Computed values

According to PBE+D3, rock-salt HfN in Fm-3m, cubic has an elastic constant C33 of 617 GPa, an elastic constant C44 of 118 GPa and an elastic constant C66 of 118 GPa. In the lab, HfN (Fm-3m) shows a C44 of 150 GPa (295 K, neutron scattering).
At the r²SCANh level, B20 CrSi shows a volume of 12.5 Å³ per atom. Measurements on CrSi (P213) find a volume of 12.33 Å³/atom (diffraction).